compound  space group  functional  result  experiment
NaCl-type BaO  -  r²SCAN  r2SCAN electronic dielectric constant 3.88  electronic permittivity = 3.83
La₂Pt₄Cu₃  #64  isotropic Eliashberg theory in r²SCAN  superconducting Tc within the isotropic approximation to Eliashberg theory 0.0 K  -
Li₂ZnNb₄O₁₂  #1  r²SCAN  ε_inf 5.04; wavenumber of the lowest optical phonon at the Γ point 94 cm-1; ω_max(Γ) with LO–TO splitting 902 cm-1; wavenumber of the lowest infrared-active vibration 94 cm-1; zero-frequency birefringence 1.56  -
BaAl₂O₄(112̄0) surface  #173  r²SCAN  surface energy γ 1.4 J/m^2  -
Li₂TaN₂F(0001) surface  #164  r²SCAN+rVV10  surface energy γ 1.0 J/m^2  -
Al2Ge2O7  C2/c  r²SCAN0  cell volume per atom 11 Å3/atom  volume = 11.39 Å³/atom (diffraction)
ordered ZrGe₀.₅Si₁.₅  #59  r²SCAN  formation energy per atom -0.6 eV/atom  -
LaBiCrO₆  #9  r²SCAN+U  cell volume per atom 14 Å3/atom  -